Calculated properties

* TiTaNbMo3 (Cmm2), applied [001]–[010] shear of +1.5%: DFT (r2SCAN) mean distance to the nearest neighbour 2.723 Å, shortest distance from Ta to its first shell of neighbours 2.746 Å, longest distance from Ta to its first shell of neighbours 2.815 Å
* InAlPAs (Pmm2), P = 1.5 GPa: DFT (PBE) (remark: without LO-TO splitting) highest zone-center phonon 398 cm-1
* TaN (tantalum nitride) (P6_3/mmc), cell parameters taken from MoN: DFT (PBEsol) density of states within about 0.2 eV of the Fermi level 0.202 states/eV per atom
* InCuO (Cmme): revPBE (remark: doubtful: it relaxed to a cell whose proportions differ from the given one's by over 8%) formation energy -0.43 eV/atom
* NiCr2O4 (nickel chromite) (Imma): DFT (PBE) density 5.227 g/cm³, mean distance to the nearest neighbour 1.972 Å, lattice constant a 5.873 Å, lattice constant b 6.090 Å, lattice constant c 8.055 Å, mean distance from the Ni site to its 4 nearest neighbours 1.966 Å [measured: NiCr2O4 (spinel, Fd-3m): density 5.27 g/cm³]
* SrTiO3 (strontium titanate) (Imma), biaxially strained by -0.8% in the (001) plane: DFT (PBE) lowest optical phonon at the zone centre (negative if imaginary) -121.7 cm⁻¹, mean electronic relative permittivity 6.333, long-wavelength refractive index (mean over directions) 2.517 [measured: unstrained SrTiO3 (Pm-3m): electronic permittivity 6.1 (from refractive index squared); unstrained SrTiO3 (cubic, Pm-3m): refractive index 2.409 (at 589 nm, synthetic)]
* Ca3Mn2O7 (Cmcm), biaxially strained by -1.2% in the (001) plane: DFT (PBEsol) longest distance from Mn to its first shell of neighbours 1.891 Å, strain normal to the (001) plane 0.884 %
* rock salt lanthanum antimonide (Fm-3m), +1.5% biaxial (001) strain at constant perpendicular cell length: DFT (PBE) mean distance to the nearest neighbour 3.273 Å, shortest distance from Sb to its first shell of neighbours 3.273 Å, longest distance from Sb to its first shell of neighbours 3.322 Å
* Au3Ge (Fm-3m): DFT (PBEsol) density of states within about 0.2 eV of the Fermi level 0.185 states/eV per atom, mean Fermi velocity 11.72 10⁵ m/s
* Pt2Cu2Al (I4/mmm): DFT (PBE) formation energy -0.53 eV/atom
* PbHg2SnO5 (P3m1): LAK density of states within about 0.2 eV of the Fermi level 0.166 states/eV per atom
* KInS2 (R-3m): DFT (PBE) lowest optical phonon at the zone centre (negative if imaginary) 90.82 cm⁻¹, mean electronic relative permittivity 5.511, long-wavelength refractive index (mean over directions) 2.348, birefringence (extraordinary less ordinary index) -0.370
* KTiZr2O6 (P4/mmm): DFT (PBEsol) formation energy -2.65 eV/atom
* 4H-silicon carbide (P6_3mc), initialized in form 1 of P63mc: PBE+D3(BJ) calculated band gap 2.22 eV [measured: band gap 3.26 eV (4H polytype)]
* GaAl3As4 (P-3m1), -2.4% biaxial strain in the (11-20) plane: PET-MAD-S 1.6 (machine-learned potential) volume 18.1 Å³/atom
* B2 ErZn, -2% uniaxial strain parallel to [110]: r²SCAN+D4 volume 21.4 Å³/atom
* MgCuO2 (P4mm): rev-vdW-DF2 density of states within about 0.2 eV of the Fermi level 0.179 states/eV per atom, mean Fermi velocity 6.412 10⁵ m/s
* O'3-sodium nickel oxide (C2/m): hybrid DFT (HSE06) (remark: not the ground state) calculated band gap 2.23 eV
* GeSi3O8 (Pmmm), biaxially strained by +2.4% in the (001) plane: DFT (PBEsol) volume 8.6 Å³/atom
* Cs3As5O9 (P31m): MACE-MPA-0 (machine-learned potential) volume 24.7 Å³/atom [measured: volume 21.95 Å³/atom (diffraction)]
* Bi4S3Te3 (R3m): optB86b-vdW calculated band gap 0.32 eV [measured: Bi2Te1.5S1.5 (alloy, R-3m): band gap 0.2 eV (ARPES at 10-80 K)]
* In2AsSb (P3m1): DFT (r2SCAN) lattice constant a 4.468 Å, lattice constant c 7.363 Å, density 5.562 g/cm³, mean distance to the nearest neighbour 2.700 Å
* PtIrGe2 (Pmc2_1), biaxially strained by -1.6% in the (001) plane: DFT (PBEsol) calculated band gap 0.00 eV
* In3Ga2P3As2 (Imm2): PET-OMat-S (machine-learned potential) formation energy -0.27 eV/atom
* Ta2Mo4Fe7 (R-3m): DFT (PBE) largest spin moment on one atom 1.480 μB
* Zn4ZrP2As2 (P4/mmm), biaxially strained by +1% in the (001) plane: DFT (PBEsol) density of states within about 0.2 eV of the Fermi level 0.170 states/eV per atom, energy relative to the unstrained cell 1.688 meV/atom, mean in-plane stress, positive in tension 1.546 GPa
* Ba2CoB6O12 (R-3): PBE+U formation energy -2.88 eV/atom
* Sr2Fe2F9 (P2_1): PBE+U formation energy -3.36 eV/atom
* Hf2WTaO8 (Cmmm), biaxially strained by -3% in the (001) plane: SevenNet-l3i5 (machine-learned potential) volume 12.2 Å³/atom
* InGa2N3 (Cmc2_1), uniaxial strain ∥ [100]: -1.5%, transverse dimensions constant: PET-OMAD-S (machine-learned potential) energy relative to the unstrained cell 2.533 meV/atom, uniaxial stress, positive in tension -4.320 GPa
* ZrGe2S2O4 (P1): DFT (PBEsol) formation energy -1.65 eV/atom
* GaNbO4 (gallium niobate) (Cmmm): DFT (PBEsol) formation energy -2.36 eV/atom